compound, symmetry, system, functional, remark, result, experiment
AlB2-type chromium diboride, "P6/mmm, hexagonal", -, BEEF-vdW, -, isotropic shear modulus 191 GPa; isotropic Young's modulus 456 GPa; isotropic Poisson's ratio 0.192; elastic constant C11 597 GPa; elastic constant C12 123 GPa; elastic constant C13 102 GPa, "shear modulus = 175 GPa (single crystal, 300 K, rectangular parallelepiped resonance), Young's modulus = 540 GPa, Poisson's ratio = 0.206 (single crystal, 300 K, rectangular parallelepiped resonance), C11 = 583.7 GPa (single crystal, 300 K, rectangular parallelepiped resonance), C12 = 117.3 GPa (single crystal, 300 K, rectangular parallelepiped resonance), C13 = 119.7 GPa (single crystal, 300 K, rectangular parallelepiped resonance)"
auricupride (Cu3Au), -, -, DFT (LDA), -, longitudinal speed of sound 4.58 km/s; transverse speed of sound 2.17 km/s; Debye temperature 310 K, "Debye temperature = 285 K (ordered L1_2, calorimetric)"
neodymium dititanate, "P21, monoclinic", -, DFT-HSE06, -, lattice constant a 7.640 Å; lattice constant b 5.473 Å; lattice constant c 13.118 Å; cell angle β 98.44 degrees, "a = 7.67, b = 5.46, c = 12.99 Å (on the paper's own axes)"
L12 LiAl3, -, -, DFT (LDA), -, isotropic shear modulus 46.8 GPa; isotropic Young's modulus 115 GPa; isotropic Poisson's ratio 0.227; elastic constant C11 143 GPa; elastic constant C12 33.6 GPa; elastic constant C13 33.6 GPa, -
Cs2AgVS4, Fddd, -, B3LYP, -, calculated band gap 2.8 eV, -
lithium tetraborate, "I41cd, tetragonal", -, BLYP, -, volume 10 Å³ per atom, volume = 8.89 Å³/atom (diffraction)
PbHfO3, Pbam, -, r2SCAN+D3, -, volume 14 Å³ per atom, volume = 13.97 Å³/atom (diffraction)
body-centered tetragonal niobium dioxide, "I41/a, tetragonal", -, B3LYP, -, electronic permittivity 6.88, "electronic permittivity = 7.4 (low-temperature tetragonal, along c, 298 K, IR reflectance oscillator fit)"
thulium nickel borocarbide, "I4/mmm, tetragonal", -, HSE06+D3, 4f moments left out, net moment 0.0 μB per atom, -
tetragonal lanthanum dicarbide, "I4/mmm, tetragonal", -, PBE0, -, energy of formation -0.2 eV per atom, "formation enthalpy = -17 kcal/mol, or -0.246 eV/atom (298 K)"
huntite-type YAB, -, -, rev-vdW-DF2, -, calculated band gap 5.4 eV, optical gap = 7.5 eV (ultraviolet transmission cutoff)
inverse spinel nickel ferrite, "Imma, orthorhombic", r2SCAN+U relaxed structure, r2SCAN with its own U and V, -, spin moment of Fe 4.02 μB, "NiFe2O4 (inverse spinel, Fd-3m): ordered moment = 4.73 μB (for Fe, octahedral B site, neutron diffraction)"
LuNi, "Pnma, orthorhombic", -, vdW-DF2, -, energy of formation -0.6 eV per atom, "formation enthalpy = -0.49 eV per atom (give or take 0.023, by high-temperature direct synthesis calorimetry)"
CdCl2, R-3m, -, r2SCAN+rVV10, -, lattice constant a 3.833 Å; lattice constant c 17.451 Å, "a = 3.854, c = 17.46 Å (hexagonal)"
hexagonal erbium disilicide, -, -, vdW-DF3-opt2, -, volume 18 Å³ per atom, -
rhombohedral CsGeCl3, R3m, -, r2SCANh, -, energy of formation -1.5 eV per atom, -